Computed values

Mo₃N₄Ru (P3̄m1)
functional: r2SCAN
density of states within about 0.2 eV of the Fermi level: 0.634 states/eV per atom

Al₂AsCuS₂ (I4̄m2), in the unit cell of CuAl₂AsSe₂
functional: HSE06
calculated smallest direct gap: 1.767 eV

BaIPb (R3̄m), uniaxially strained by +1% along [112̄0]
functional: HSE06+D3(BJ)
calculated band gap: 0.00 eV

titanite-type CaGe₂O₅ (C2/c), uniaxially strained by -2% along [010]
functional: LDA
volume: 10.9 Å³ per atom
expt.: unstrained CaGe2O5 (P1): volume = 11.28 Å³/atom (diffraction)

Al₂InN₄Sc (R3̄m), (0001) biaxial strain, ε = -2.4%
functional: r2SCAN
strain normal to the (0001) plane: 0.848 %

BrClLuScTe₂ (Pmm2), (001) biaxial strain, ε = +3%
functional: HSE06+D3
lattice constant a: 4.130 Å
lattice constant b: 6.081 Å
lattice constant c: 7.990 Å
density: 4.886 g/cm³
mean distance to the nearest neighbour: 2.770 Å
shortest distance from Lu to its first shell of neighbours: 2.770 Å

Mg₂PtSn (P6₃/mmc)
functional: PBEsol
elastic constant C33: 170.2 GPa
elastic constant C44: 37.68 GPa
Poisson's ratio (Hill average): 0.309
longitudinal speed of sound in a polycrystal: 4.323 km/s
transverse speed of sound in a polycrystal: 2.273 km/s
elastic Debye temperature: 282.0 K

KHBr2 (C2/c)
functional: LDA
calculated smallest direct gap: 4.376 eV

CoScZn (Imma)
functional: WC
density of states within about 0.2 eV of the Fermi level: 0.693 states/eV per atom

ordered Mg₀.₇₅Zn₀.₂₅O (Pmm2), 8 GPa
functional: r2SCAN
volume: 10.5 Å³ per atom

ordered RhCd₀.₅Zn₁.₅ (Cmmm)
functional: HSE06
volume: 14.6 Å³ per atom

Al₄BGaP₆ (Cm)
functional: r2SCAN+D3(BJ)
remark: doubtful: it includes the strain energy of another functional's geometry
energy of formation: -0.53 eV per atom

RhPSe (P213)
functional: vdW-DF2
lowest optical phonon at the zone centre (negative if imaginary): 129.4 cm⁻¹

AuNbTi (P4/nmm), uniaxially strained by +1.6% along [100]
functional: PBEsol
remark: without LO-TO splitting
top optical phonon: 246 cm⁻¹

HfTa2N (P4/nmm)
functional: PBEsol
density of states within about 0.2 eV of the Fermi level: 0.641 states/eV per atom
shear modulus (Hill average): 81.70 GPa
Young's modulus (Hill average): 218.9 GPa
elastic constant C11: 295.0 GPa
elastic constant C12: 197.9 GPa
elastic constant C13: 177.0 GPa

Ba₂PbSe₃SrTe (Pm)
functional: r2SCAN+rVV10
remark: doubtful
hole mass (harmonic mean over directions): 0.775 m_e